{"compound": "ZnSiSb2", "space_group": "I-42d, #122", "method": "PET-OMAD-S (machine-learned potential)", "lowest zone-center optical phonon frequency (negative if imaginary) [1/cm]": 60.18}
{"compound": "Ga3V3As8", "space_group": "P-6", "method": "r2SCAN+rVV10", "magnetic moment [Bohr magnetons per atom]": 0.1}
{"compound": "hexagonal WSi2", "space_group": "P6222, #180", "method": "MACE-MPA-0+D3(BJ) (machine-learned potential)", "lowest zone-center optical phonon frequency (negative if imaginary) [1/cm]": 129.0}
{"compound": "CuNiCo2", "space_group": "Cm, #8", "method": "MACE-MPA-0 (machine-learned potential)", "enthalpy of formation [eV per atom]": 0.1}
{"compound": "NbBiLi2O6", "space_group": "R3, #146", "system": "-1% (10-10) biaxial strain", "method": "MACE-MPA-0+D3(BJ) (machine-learned potential)", "mean atomic volume [A^3/atom]": 11}
{"compound": "CaMn2Sb2", "space_group": "P-3m1", "system": "at 2 GPa", "method": "GGA-PBE", "lattice parameter a [angstrom]": 4.394, "lattice constant c [angstrom]": 7.365, "D_calc [g/cm³]": 5.306, "mean nearest-neighbour distance [angstrom]": 2.731, "minimum first-shell distance around Mn [angstrom]": 2.624, "longest Mn bond length in the first coordination shell [angstrom]": 3.025, "measured": "CaMn2Sb2 (P-3m1) at ambient pressure: a = 4.536, c = 7.493 Å (single crystal, single-crystal XRD)"}
{"compound": "Cu2AuAl", "space_group": "Fm-3m", "system": "at 2.5 GPa", "method": "r²SCAN", "electronic DOS in a window of about ±0.2 eV centered on the Fermi energy [states/eV per atom]": 0.244, "average Fermi velocity [10⁵ m/s]": 13.12}
{"compound": "WMoO6", "space_group": "P4mm", "system": "+1% biaxial strain in the (001) plane", "method": "HSE06@PBE", "calculated lowest direct bandgap [eV]": 1.799}
{"compound": "M'-YTaO4", "space_group": "P2/c", "system": "started as Pc", "method": "MACE-MPA-0 (machine-learned potential)", "enthalpy of formation [eV per atom]": -3.4, "measured": "formation enthalpy -2067 kJ/mol (M' monoclinic, powder, 298 K, oxide melt solution calorimetry with literature oxide enthalpies)"}
{"compound": "spinel In2MgO4", "space_group": "Fd-3m, #227", "system": "at 5 GPa", "method": "MACE-MPA-0 (machine-learned potential)", "mean atomic volume [A^3/atom]": 13}
{"compound": "rock-salt PbSe", "system": "(001) biaxial strain, ε∥ = +1.6%, ε⊥ = 0", "method": "GGA-PBE", "lowest zone-center optical phonon frequency (negative if imaginary) [1/cm]": -30.12}
{"compound": "C49 TiSi2", "space_group": "Cmcm, #63", "method": "GGA-PBE", "longest Ti bond length in the first coordination shell [angstrom]": 2.825}
{"compound": "ZrMoSi4", "space_group": "P2", "system": "+1.6% uniaxial strain along [001], other dimensions held", "method": "GGA-PBE", "mean nearest-neighbour distance [angstrom]": 2.584, "minimum first-shell distance around Zr [angstrom]": 2.654, "longest Zr bond length in the first coordination shell [angstrom]": 3.362}
{"compound": "TiHfSr2O6", "space_group": "I4/m, #87", "system": "-0.5% (001) biaxial strain", "method": "GGA-PBEsol", "strain energy Es [meV/atom]": 0.736, "avg. in-plane stress (+ = tension) [GPa]": -1.613}
{"compound": "alpha-PbO2-type SnO2", "space_group": "Pbcn, #60", "method": "GGA-PBEsol", "D_calc [g/cm³]": 6.992, "mean nearest-neighbour distance [angstrom]": 2.041, "lattice parameter a [angstrom]": 4.743, "length of lattice vector b [angstrom]": 5.751, "lattice constant c [angstrom]": 5.248, "shortest interatomic distance involving Sn [angstrom]": 2.041, "measured": "a = 4.714, b = 5.727, c = 5.214 Å (powder, X-ray diffraction, on the paper's own axes); SnO2 (tetragonal, P42/mnm): density 7 g/cm³"}
{"compound": "ordered Ge0.5Sn0.5O2", "space_group": "P-4m2, #115", "method": "PET-OMAD-S (machine-learned potential)", "remark": "doubtful: the cell is unstable against strain in DFT", "elastic stiffness c11 [GPa]": 227.2, "elastic stiffness c12 [GPa]": 292.2, "elastic stiffness c13 [GPa]": 89.20, "elastic stiffness c33 [GPa]": 153.4, "elastic stiffness c44 [GPa]": -36.86}
{"compound": "Sc2InAlO6", "space_group": "P-6m2", "method": "vdW-DF2", "remark": "doubtful: it includes the strain energy of another functional's geometry", "enthalpy of formation [eV per atom]": -3.1}
{"compound": "LiK2SbCl6", "space_group": "Fm-3m, #225", "method": "GGA-PBEsol", "mean atomic volume [A^3/atom]": 27}
{"compound": "Ru2BiLaO6", "space_group": "R32, #155", "system": "at 7.5 GPa", "method": "GGA-PBEsol", "mean atomic volume [A^3/atom]": 12}
{"compound": "B2NP", "space_group": "P-6m2, #187", "method": "r2SCAN+rVV10", "lattice parameter a [angstrom]": 2.909, "lattice constant c [angstrom]": 7.192, "D_calc [g/cm³]": 2.099, "mean nearest-neighbour distance [angstrom]": 1.679}
{"compound": "ordered Sn0.125Si0.875", "space_group": "Amm2, #38", "method": "GGA-PBEsol", "mean atomic volume [A^3/atom]": 22}
{"compound": "ZnCaCl4", "system": "nanosheet, biaxially strained in plane by +3%", "method": "GGA-PBE", "E_vac − E_CBM [eV]": 4.0}
{"compound": "In2BN3", "space_group": "P63mc, #186", "method": "DFT-LDA", "mh* (harmonic average over directions) [mₑ]": 0.236}
{"compound": "TaP", "space_group": "Fm-3m, #225", "method": "r²SCAN", "electronic DOS in a window of about ±0.2 eV centered on the Fermi energy [states/eV per atom]": 0.661, "average Fermi velocity [10⁵ m/s]": 7.787}